DFT results

sodium mercury oxide Na₂HgO₂ (I4/mmm), +3.6% shear strain between [100] and [001] by PET-OMat-S (machine-learned potential) (remark: without LO-TO splitting) -> highest Γ-point phonon frequency 611 cm⁻¹
Cu3PS4 (Pmn21) by GGA-PBEsol (remark: without LO-TO splitting) -> highest Γ-point phonon frequency 491 cm⁻¹ [experimental value: highest zone-centre phonon 539 cm⁻¹ (298 K, A' mode, IR and Raman)]
VNbC2 (P-6m2) by SevenNet-l3i5 (machine-learned potential) (remark: without LO-TO splitting) -> highest Γ-point phonon frequency 659 cm⁻¹
In4Al3P7 (R3m) by PET-MAD-S 1.6 (machine-learned potential) (remark: without LO-TO splitting) -> highest Γ-point phonon frequency 456 cm⁻¹
Mg2TiSnO6 (R3) by GGA-PBEsol (remark: without LO-TO splitting) -> highest Γ-point phonon frequency 670 cm⁻¹
hexagonal Gd2O3 (P-3m1), -4.5% uniaxial strain along [1-100] by r2SCAN meta-GGA (remark: without LO-TO splitting) -> highest Γ-point phonon frequency 493 cm⁻¹ [experimental value: unstrained Gd2O3 (Ia-3): highest zone-centre phonon 569 cm⁻¹ (powder, Raman)]
HfO₂ (hafnium dioxide) (P4₂/nmc), +0.5% biaxial strain in the (001) plane by GGA-PBEsol (remark: without LO-TO splitting) -> highest Γ-point phonon frequency 663 cm⁻¹ [experimental value: unstrained HfO2 (P21/c): highest zone-centre phonon 773 cm⁻¹ (Raman scattering)]
cobalt hafnium oxide CoHfO₃ (R3c) by MACE-MPA-0 (machine-learned potential) (remark: without LO-TO splitting) -> highest Γ-point phonon frequency 715 cm⁻¹